Calculated properties

SrAuSi (P63/mmc) / PBEsol / elastic constant C33: 82.57 GPa / elastic constant C44: 30.19 GPa / Drude plasma energy (mean over directions): 4.887 eV / Drude plasma energy (in the basal plane): 5.869 eV / Drude plasma energy (along c): 1.666 eV / resistivity times mean free path, ρλ (mean over directions): 14.50 10⁻¹⁶ Ω m²
NiSrSeO6 (P312, No. 149) / HSE06 / calculated band gap: 3.23 eV
HfTe2 (P6_3mc, No. 186) / optB88-vdW / volume: 32.2 Å³/atom
CdAu2Y (Fm-3m, No. 225) / WC / density of states within about 0.2 eV of the Fermi level: 0.515 states/eV per atom / mean Fermi velocity: 7.443 10⁵ m/s
MoN (P6_3/mmc, No. 194), under an applied pressure of 4.5 GPa / TPSS / volume: 10.0 Å³/atom; vs lab value: MoN (P63mc) at ambient pressure: volume = 10.01 Å³/atom (diffraction)
InSe (Pnnm, No. 58) / r2SCAN / lowest optical phonon at the zone centre (negative if imaginary): 36.49 cm⁻¹ / mean lattice thermal conductivity at 300 K: 4.252 W/(m K) / mean lattice thermal conductivity at 300 K with a single isotope of each element: 4.302 W/(m K); vs lab value: InSe (γ, R3m): thermal conductivity = 8.5 W/(m K) (in the basal plane)
Al2GaP3 (Imm2, No. 44) / r2SCAN / calculated band gap: 1.91 eV
In2CdNi9 (P-3m1, No. 164), lattice parameters set to Pt9CdIn2 values / r2SCAN / net moment: 0.36 μB/atom
AlCsSe3 (Cc, No. 9) / HSE06 (remark: without LO-TO splitting) / top optical phonon: 404 cm-1
VIrCo (P63/mmc), -0.75% biaxial strain in the (0001) plane / r2SCAN / density of states within about 0.2 eV of the Fermi level: 0.667 states/eV per atom / energy relative to the unstrained cell: 2.943 meV/atom / mean in-plane stress, positive in tension: -5.081 GPa
PtAu2Sc3 (P4/mmm, No. 123) / r2SCAN / energy of formation: -1.03 eV/atom
NbTaGe (Fmmm, No. 69), uniaxial [001] strain of +2% / SevenNet-0 (machine-learned potential) / volume: 17.3 Å³/atom
MgInZr8Au2 (I4/mmm) / MACE-MPA-0 (machine-learned potential) / lowest optical phonon at the zone centre (negative if imaginary): 47.10 cm⁻¹
PtRu4Ti (F-43m, No. 216) / SevenNet-l3i5 (machine-learned potential) / lowest optical phonon at the zone centre (negative if imaginary): -59.06 cm⁻¹
AuAg3CsRbAs2 (Cm, No. 8) / HSE06 / volume: 35.4 Å³/atom
pyrite-type GeN2 (Pa-3), +1% biaxial strain in the (001) plane / r2SCAN / density: 6.431 g/cm³ / mean distance to the nearest neighbour: 1.638 Å / shortest distance from Ge to its first shell of neighbours: 2.001 Å / longest distance from Ge to its first shell of neighbours: 2.030 Å / strain normal to the (001) plane: -0.476 %
zinc-blende ZnSe (F-43m, No. 216), uniaxial [111] strain of -3% / PBEsol / energy relative to the unstrained cell: 6.531 meV/atom / uniaxial stress, positive in tension: -2.951 GPa
BeLiP (R-3m, No. 166) / SCAN / calculated band gap: 1.41 eV
CaNa2S2 (P-3m1) / rev-vdW-DF2 / bulk modulus: 40 GPa
GaB2NAs2 (P3m1, No. 156) / HSE12 / calculated band gap: 1.13 eV
ordered Ba2Se0.5S2.5 (Cm, No. 8) / r2SCAN / highest zone-centre vibration of the computed cell: 427.5 cm⁻¹ / energy of mixing from Ba2Se3 and Ba2S3 in the Cmc21 structure: 3.544 meV/atom
ZnCuIrZr (I-4m2, No. 119) / r2SCAN / volume: 15.3 Å³/atom
NaSr2AcTe2Se2 (P2/m) / DD-r2SCANH / calculated smallest direct gap: 2.714 eV
MgCu2ZrTe4 (I-42m) / r2SCAN / mean electron mass: 0.48 m_e
Nb3Ru (Fm-3m), at 15 GPa / OFR2 / calculated band gap: 0.00 eV
LuLaH4 (P4/mmm, No. 123), periodic 1/1 multilayer / optPBE-vdW / volume: 12.8 Å³/atom
Mo2PbCaO8 (I-4, No. 82) / PBEsol / mean electron mass: 2.03 m_e
LuHAt2 (P6_3/mmc, No. 194) / rVV10 / calculated smallest direct gap: 2.582 eV
Al3AuAs2Se2 (P-4m2, No. 115) / v2-sregTM / hole mass (harmonic mean over directions): 0.359 m_e
cubic BAs, shear strain of +2.25% between the [110] and [001] directions / GFN1-xTB (tight binding) / energy relative to the unstrained cell: 3.176 meV/atom / shear stress: 3.457 GPa
ZnPSe3 (R-3, No. 148) / rVV10 / calculated band gap: 0.87 eV
SrSe (P6_3/mmc, No. 194) / PBEsol / volume: 30.2 Å³/atom; vs lab value: SrSe (Fm-3m): volume = 30.23 Å³/atom (diffraction)